DFT results

The (110) surface of YSc3InN5 (I4mm) (9.2 Å film) was studied in DFT-PBE, where its electron affinity χ equals 2.79 eV. a (112̄0)-oriented B₂NP surface (R3m) (7.2 Å film) was studied in rVV10, where its electron affinity χ equals 4.87 eV. Within PET-OMat-S (machine-learned potential), Th₂Co₃Au (P6̄m2) is found to have a volume per atom of 19.7 Å³ per atom. Within DFT-PBEsol, Zn₄SeTe₃ (Amm2) is found to have a G_Hill of 24.68 GPa, a VRH Young's modulus of 64.15 GPa and a Hill-averaged Poisson ratio of 0.299. Within MACE-MPA-0+D3(BJ) (machine-learned potential), Ga₃As₂Sb (Cc) is found to have a volume per atom of 24.7 Å³ per atom. Within DFT (r2SCAN), a (010)-oriented WMo₂ surface (Fmmm) (4.4 Å film) is found to have an electronic DOS in a window of about ±0.2 eV centered on the Fermi energy of 0.932 states/eV per atom. Within DFT-PBEsol, a (100)-oriented BaAl₄ surface (I4/mmm) (6.8 Å film) is found to have an average nearest-neighbor distance of 2.844 angstrom, a geometric slab thickness excluding atomic radii of 4.793 angstrom and a closest atom–atom distance of 2.655 angstrom. Cu₂InAlO₄ (C2/m) was studied in DFT-PBEsol (remark: doubtful), where its static εr equals 9.2. Within DFT-PBEsol, Ni₈Mg₃MnSn₄ (Pm3̄m) (remark: doubtful: it includes the strain energy of another functional's geometry) is found to have an enthalpy of mixing ΔH_mix from the Fm3̄m end members Ni₂MnSn and Ni₂MgSn of -1.134 meV atom⁻¹. Within DFT-PBE, a (010)-oriented TiW₃ surface (Cmmm) (4.5 Å film) is found to have a vacuum work function of 4.65 eV. Within DFT (LDA), a neutral S interstitial in HgZnS2 (P3m1) (36-atom cell, from the pure elements) (remark: doubtful: it includes the strain energy of another functional's geometry) is found to have a ΔEf of 0.90 eV. Within DFT-PBE, Fe₂CoPt₂Mn₃ (C2/m) is found to have a mass per unit volume of 11.11 g/cc, an average nearest-neighbor distance of 2.596 angstrom, a lattice parameter along the a axis of 9.202 angstrom, a unit-cell parameter b of 5.369 angstrom, a unit-cell edge length c of 5.192 angstrom and a conventional unit cell angle β of 122.2 °. A sheet of alpha-titanium trichloride (R3̄) (2 layers) was studied in DFT (r2SCAN), where its max. atomic spin moment ms equals 0.880 Bohr magnetons. A sheet of H₄SnN₂F₂ (C2/m) (1 layer) was studied in rev-vdW-DF2 (remark: doubtful), where its harmonic average of the effective mass of holes over crystal directions equals 0.872 mₑ. Within DFT (r2SCAN), Cu₆AlBi (P6̄m2) is found to have an electronic DOS in a window of about ±0.4 eV centered on the Fermi energy of 0.303 states/eV per atom. Within DFT-PBEsol, a (100)-oriented D0a NbNi₃ surface (4.2 Å film) is found to have a γ_surf of 2.47 J/m2. a (110)-oriented NaAgCl₂ surface (P4/mmm) (5.5 Å film) was studied in HSE06@PBE, where its theoretical Eg equals 3.28 eV. Within HSE06@PBE, a (112̄0)-oriented In₃P₂As surface (P3m1) (6.4 Å film) is found to have an electron affinity χ of 4.29 eV. Within DFT (r2SCAN), a sheet of Ge₂SSe (P2₁/m) (2 layers) is found to have an ionization potential of 4.82 eV. Measurements on Ge2SSe (alloy, Pnma) find an ionisation energy of 5.6 eV (XPS). Within RPBE, a (100) slab of zirconium dioxide (ZrO₂) (P4₂/nmc) (9.0 Å film) is found to have an ionization potential of 4.77 eV. a (100)-oriented Hg₅Se₄Te surface (I4̄m2) (8.8 Å film) was studied in LAK, where its electron affinity χ equals 4.55 eV. A sheet of AsSbI₆ (R3) (2 layers) was studied in PBE+D3(BJ), where its ionization potential equals 5.93 eV. Within optB88-vdW, a neutral Zr-site vacancy (V_Zr) in HfZrS₃Te (P3m1) (24-atom cell, from the pure elements) (remark: doubtful: it includes the strain energy of another functional's geometry) is found to have a ΔEf of 4.69 eV. The (11-20) surface of Pb2SSe (R-3m) (8.5 Å film) was studied in DFT (r2SCAN), where its ionization potential equals 4.80 eV.